Task: estimate the r²SCAN result for ZnAc2O4 in I4/mmm, #139.
Answer: volume per atom 14.9 Å³ per atom

Q: What does GGA-PBEsol give for Rb2PdH2 in I4/mmm?
A: The volume per atom is 22.8 Å³ per atom.

Task: estimate the r²SCAN result for RuZn6 in Fm-3m, #225.
Answer: volume per atom 14.9 Å³ per atom

Q: What does HISS give for Ca4Pb6As6O24BrCl in P-3, #147?
A: The volume per atom is 15.4 Å³ per atom.

Task: estimate the GGA-PBEsol result for Rb2SbSnH in P21/m, #11.
Answer: volume per atom 34.1 Å³ per atom

Q: What does PET-OMAD-S (machine-learned potential) give for Li2CdSiTe2Se2 in C2, #5?
A: The volume per atom is 26.3 Å³ per atom.

Q: What does MEAM (force field) give for Pt3Cu2 in R-3m, #166?
A: The volume per atom is 14.1 Å³ per atom.

Q: What does r²SCAN give for Ba2LiCuAs2 in Amm2, #38?
A: The volume per atom is 30.5 Å³ per atom.

Task: estimate the HSE result for Rb2TiBrCl5 in I4mm.
Answer: volume per atom 30.0 Å³ per atom

Q: What does PET-MAD-S 1.6 (machine-learned potential) give for Hf2TaRu in P4/mmm?
A: The volume per atom is 18.4 Å³ per atom.

Task: estimate the HSE result for TaPtSi in Pnma.
Answer: volume per atom 15.0 Å³ per atom

Q: What does r²SCAN give for AuAsTe4 in C2/m, #12?
A: The volume per atom is 27.0 Å³ per atom.

Task: estimate the BLYP result for La3Ga4 in Immm, #71.
Answer: volume per atom 28.0 Å³ per atom

Task: estimate the r²SCAN result for NiPt3S4 in Fmmm.
Answer: volume per atom 17.9 Å³ per atom

Task: estimate the r²SCAN result for A-La2O3.
Answer: volume per atom 16.4 Å³ per atom
Experimentally, La2O3 (Ia-3) has a volume of 18.62 Å³/atom (diffraction).

Q: What does GGA-PBEsol give for Al5AsSe4 in Immm?
A: The volume per atom is 19.2 Å³ per atom.

Task: estimate the r²SCAN result for Cu3AgCd2Ge2S2Te6 in P1, #1.
Answer: volume per atom 27.0 Å³ per atom

Q: What does r2SCAN+rVV10+SOC give for Y2Cu2O5 in C2/m, #12?
A: The volume per atom is 12.0 Å³ per atom.
In experiments on Y2Cu2O5 (Pna21), the volume is 13.14 Å³/atom (diffraction).

Task: estimate the GGA-PBEsol result for Sr2CaAu in Pnma.
Answer: volume per atom 36.4 Å³ per atom

Q: What does HSE give for Y3AsP2O12 in C222, #21?
A: The volume per atom is 21.1 Å³ per atom.

Q: What does MEAM (force field) give for Fe4Co in P-3m1, #164?
A: The volume per atom is 11.6 Å³ per atom.

Q: What does r²SCAN give for YHf4Ru5 in P4/mmm, #123?
A: The volume per atom is 17.4 Å³ per atom.

Task: estimate the PET-OMat-S (machine-learned potential) result for Ti4Co5Cu in P4/mmm, #123.
Answer: volume per atom 12.8 Å³ per atom

Task: estimate the r2SCAN+SOC result for SrMg6Zn4 in P-6m2, #187.
Answer: volume per atom 21.1 Å³ per atom